Computed values

MnFe$_2$GeO$_6$ (R3, rhombohedral) by r²SCAN+U -> volume 10.3 Å³/atom
β-strontium disilicide (I4$_1$/amd, tetragonal) by r2SCAN -> volume 22.7 Å³/atom; vs measured: volume = 22.63 Å³/atom (diffraction)
Hf5Si3C (P63/mcm) by r2SCAN -> volume 16.5 Å³/atom
TaReO$_6$ (C2/m, monoclinic) by r²SCAN+rVV10 -> volume 14.2 Å³/atom
NiSeS (P2$_1$3, cubic) by r²SCAN+rVV10 -> volume 16.6 Å³/atom
ReCoP (Pnma, orthorhombic) by r2SCAN -> volume 11.7 Å³/atom
Rb2SiO3 (Cmcm) by HSE06 -> volume 18.6 Å³/atom; vs measured: Rb2SiO3 (P21/c): volume = 19.01 Å³/atom (diffraction)
Sc$_3$Zr$_3$C$_2$S$_4$ (R3m, rhombohedral) by r2SCAN -> volume 16.2 Å³/atom
K2Ni(CN)2 (I4/mmm) by r2SCAN -> volume 20.9 Å³/atom
AcTaO$_4$ (I4$_1$/a, tetragonal) by PBE -> volume 15.6 Å³/atom
WTeSe (Cm, monoclinic) by r²SCAN+rVV10 -> volume 23.6 Å³/atom
Ca$_5$CdSn$_3$ (R$\bar{3}$m, rhombohedral) by r2SCAN -> volume 30.7 Å³/atom
CrVO$_2$F (Cc, monoclinic) by r²SCAN+rVV10 -> volume 10.5 Å³/atom
Na2OsTaO6 (P21/c) by r²SCAN+rVV10 -> volume 11.3 Å³/atom
NaScCoH$_5$ (P4/nmm, tetragonal) by r2SCAN -> volume 9.3 Å³/atom
AgIn$_5$Po$_8$ (P$\bar{4}$2m, tetragonal) by r²SCAN+rVV10 -> volume 37.7 Å³/atom